Simulation summary

| compound | space group | case | theory | remark | result | experiment |
|---|---|---|---|---|---|---|
| Pt3Zn | Fmmm | - | r²SCAN+SOC | - | near-Fermi-level density of states (DOS, window half-width ≈ 0.4 eV) 0.840 states/eV per atom | - |
| YRuCu intermetallic | Imma | biaxial ε∥ = +2%, (001) plane | HISS | - | near-Fermi-level density of states (DOS, window half-width ≈ 0.2 eV) 0.454 states/eV per atom; elastic strain energy 8.300 meV per atom; average in-plane stress (tensile positive) 3.875 GPa | - |
| 2H-tungsten disulphide | P6_3/mmc | biaxial ε∥ = -0.75%, (0001) plane | r²SCAN+D3(BJ) | - | length of lattice vector a 3.145 angstrom; unit-cell parameter c 12.43 angstrom; mass density 7.734 g/cc; ⟨dNN⟩ 2.400 angstrom; shortest S nearest-neighbour distance 2.400 angstrom; d_max from S to its first coordination shell 2.400 angstrom | unstrained WS2 (tungstenite, P63/mmc): a = 3.18 Å; unstrained WS2 (tungstenite, hexagonal, P63/mmc): density 7.5 g/cm³ (283 K) |
| NiSi2 | Fm-3m | - | vdW-DF2 | - | E_form -0.03 eV per atom | formation enthalpy -86.5 kJ/mol, or -0.299 eV/atom (298 K) |
| gallium aluminum antimonide (GaAl2Sb3) | P3m1 | external pressure of 4 GPa | DFT-r2SCAN | - | computed lowest direct bandgap 1.128 eV | - |
| gadolinium vanadate | P4/nbm | - | DFT-r2SCAN | without LO-TO splitting | highest phonon wavenumber at q = 0 (without LO–TO splitting) 818 cm-1 | GdVO4 (I41/a): highest zone-centre phonon 830 cm⁻¹ (Raman) |
| TaNbWMo | I4/mmm | - | r²SCAN+SOC | - | average volume per atom 16.7 Å^3/atom | - |
| K2CoF2Br2 | C2/m | biaxial ε∥ = -1%, (001) plane | CHGNet 0.3.0 (machine-learned potential) | without LO-TO splitting | highest phonon wavenumber at q = 0 (without LO–TO splitting) 360 cm-1 | - |
| potassium lanthanum tin oxide (KLaSn2O6) | Imm2 | - | DFT-r2SCAN | - | E_form -2.38 eV per atom | - |
| BaPt3Ge2 | P6/mmm | - | DFT-PBEsol | - | direction-averaged Drude plasma frequency 5.480 eV; Drude plasma frequency for light polarized in the basal plane 4.237 eV; ħω_p,c 7.361 eV; (ρλ)_avg over directions 10.95 10⁻¹⁶ Ω m²; resistivity–mean free path product in the basal plane 14.14 10⁻¹⁶ Ω m²; product of resistivity and electron mean free path along the c direction 7.542 10⁻¹⁶ Ω m² | - |
| barium manganese nitride (BaMnN3) | Cmcm | - | DFT-HSE06 | - | average volume per atom 14.5 Å^3/atom | - |
| Ta5Sn intermetallic | Cmmm | - | DFT-r2SCAN | - | electron-phonon coupling strength λ 0.398; mean free path of electrons at 300 K 5.508 nm | - |
| Ba2Ag2In intermetallic | Immm | - | DFT-HSE06 | - | E_form -0.35 eV per atom | - |
| cesium titanium selenide (Cs2TiSe3) | Cmcm | - | AM05 | - | average volume per atom 35.0 Å^3/atom | - |
| CsHSe | P2_1/m | - | PET-OMAD-S (machine-learned potential) | without LO-TO splitting | highest phonon wavenumber at q = 0 (without LO–TO splitting) 2287 cm-1 | - |
| ScAsS2 | C2/c | - | DFT-PBEsol | - | E_form -1.02 eV per atom | - |
| rutile SnO2 | P42/mnm | +1.5% biaxial strain in the (100) plane | GLLB-SC | - | computed bandgap energy 3.07 eV | unstrained SnO2 (rutile, P42/mnm): band gap 3.7 eV |
| 15R-zinc sulphide | R3m | biaxial ε∥ = +4.5%, (0001) plane | DFT (LDA) | - | average volume per atom 19.9 Å^3/atom | unstrained ZnS (15-layer polytype, R3m): volume 19.85 Å³/atom (diffraction) |
| In2STeSe | Cc | - | DFT-PBEsol | - | electron effective mass m* 0.11 m_0 | - |
| AgAlTe2 | I-42d | +0.8% biaxial strain in the (110) plane | DFT-PBEsol | without LO-TO splitting | highest phonon wavenumber at q = 0 (without LO–TO splitting) 309 cm-1 | - |
| sodium rhodium selenide (NaRhSe2) | R-3m | - | HISS | - | Debye temperature ΘD from the average sound velocity 293.0 K | - |
| Ta2Mo3C2N3 | P3m1 | - | DFT-PBEsol | - | near-Fermi-level density of states (DOS, window half-width ≈ 0.2 eV) 0.207 states/eV per atom | - |
| Sn5Se4Te | R-3m | - | DFT-HSE06 | - | average volume per atom 28.1 Å^3/atom | - |
| CsRb5Cl2Br4 | C2/m | - | vdW-DF2 | - | average volume per atom 42.0 Å^3/atom | - |